{"formula": "Chevrel-phase Mo6NaSe8", "xc": "GFN1-xTB (tight binding)", "calculated energy gap [eV]": 0.0}
{"formula": "NdGdV2O6", "sg": "P4/mmm", "xc": "HSE06", "calculated energy gap [eV]": 0.0}
{"formula": "CMnNa3O7P", "sg": "#11", "case": "+1.6% uniaxial strain along [010], other dimensions held", "xc": "PBEsol", "calculated energy gap [eV]": 2.0}
{"formula": "wurtzite cadmium(II) sulfide", "experiment": "band gap 2.5 eV", "xc": "GW (G₀W₀@PBE)", "calculated energy gap [eV]": 1.9}
{"formula": "C2SiTi", "sg": "#156", "xc": "GW (G₀W₀@PBEsol)", "calculated energy gap [eV]": 1.7}
{"formula": "IMgPV", "sg": "#123", "xc": "PBE", "calculated energy gap [eV]": 0.0}
{"formula": "Ga3InN4", "sg": "P3m1", "experiment": "In0.25Ga0.75N (alloy, wurtzite, P63mc): band gap 2.71 eV (film, spectroscopic ellipsometry)", "xc": "LDA (VWN)", "calculated energy gap [eV]": 0.7}
{"formula": "titanium monosilicide", "sg": "#65", "case": "at 7.5 GPa", "experiment": "TiSi (Pnma) at ambient pressure: band gap 0 eV (metallic, no gap)", "xc": "r2SCAN", "calculated energy gap [eV]": 0.0}
{"formula": "HfTi2SiO8", "sg": "C2/m", "case": "+2% biaxial strain in the (001) plane", "xc": "PBE", "calculated energy gap [eV]": 1.7}
{"formula": "Ga2In2SeTe3", "sg": "#42", "case": "at 4.5 GPa", "xc": "PBEsol", "calculated energy gap [eV]": 0.0}
{"formula": "BGaP2", "sg": "#115", "xc": "HSE06+D3(BJ)", "calculated energy gap [eV]": 1.2}
{"formula": "Ag3Cu3Al2", "sg": "R-3m", "xc": "PBE+D3+SOC", "calculated energy gap [eV]": 0.0}